First-principles data

With phonons alone in r²SCAN, at 300 K, we obtain for Sc3InN2 [P63/mmc] a conduction-electron mean free path at 300 K calculated with r2SCAN plus any correction for spin-orbit interaction of 9.8 nm and an intrinsic (phonon-limited) resistivity ρe-ph at T = 300 K (r²SCAN plus SOC correction, if any) of 17.52 μΩ cm.
With DFT-r2SCAN, we obtain for orthorhombic Co5Ni3 [Cmmm, no. 65] an ωp,mid/ωp,max (principal values) of 0.99, a solar absorptance of a flat surface of 29 %, a visible light transmittance of a film 10 nm thick of 20 %, a plasmonic quality factor −ε1/ε2 at 633 nm of 0.46, a reflectance at 633 nm of 64 % and a reflectance contrast between polarisations at 633 nm of 1 points.
Calculations on Cd2Ge3O8 [C2/m] with HSE06, with r²SCAN's spin-orbit correction yield a calculated energy gap of the photodiode's absorbing layer of 3.60 eV.
With DFT-r2SCAN, we obtain for a (0001)-oriented rhombohedral CsPd2O3 surface [R-3m, no. 166] an ionisation energy of 1.00 eV.
With DFT-r2SCAN, we obtain for rock salt SrPo (temperature: 300) a lattice contribution to the thermal conductivity at 300 K, maximized over direction (Boltzmann equation, r2SCAN functional) of 6.29 W m⁻¹ K⁻¹, a r2SCAN-BTE orientationally averaged lattice thermal conductivity at 300 K in the isotopically pure limit of 6.29 W m⁻¹ K⁻¹, a fractional four-phonon contribution to the inverse lifetime of heat-carrying phonons at 300 K from Boltzmann transport theory at the r2SCAN level of 15.0 %, a r2SCAN BTE mean free path Λ50 at 50% thermal conductivity accumulation at 300 K of 31.3 nm, a κL along a at 300 K (BTE, r2SCAN) of 6.29 W m⁻¹ K⁻¹ and a b-axis lattice thermal conductivity at 300 K from the Boltzmann transport equation with r2SCAN of 6.29 W m⁻¹ K⁻¹.
Calculations on stannite-type Cu2ZnSnS4 with DFT-HSE06 yield a formation enthalpy of -0.59 eV per atom. When Cu2ZnSnS4 (I-4) is measured, the formation enthalpy is -467.6 kJ/mol, or -0.6058 eV/atom.
Calculations on Mg2ZnN2 [I4/mmm] (temperature: 300) with Boltzmann equation in PET-MAD, on a structure that the potential relaxed and DFT didn't yield an average phonon thermal conductivity at 300 K from Boltzmann transport with an ML potential of 40.62 W m⁻¹ K⁻¹, a BTE-calculated κ_latt in the direction of easiest heat flow at 300 K (ML interatomic potential) of 46.06 W m⁻¹ K⁻¹, a smallest principal value of the MLIP-based BTE lattice thermal conductivity tensor at 300 K of 37.90 W m⁻¹ K⁻¹, a max-to-min anisotropy ratio of the phonon thermal conductivity at 300 K from BTE calculations with a machine-learned force field of 1.22, an isotropic average of κl at 300 K in the absence of isotopic disorder (MLFF-based Boltzmann transport calculation) of 46.81 W m⁻¹ K⁻¹ and a MLIP-predicted mean relative line width of the phonon modes at 300 K from the Peierls-Boltzmann equation of 0.78 %.
With DFT-r2SCAN, we obtain for tetragonal SmAgIn2 [P4/mmm, no. 123] a B0 of 66 GPa.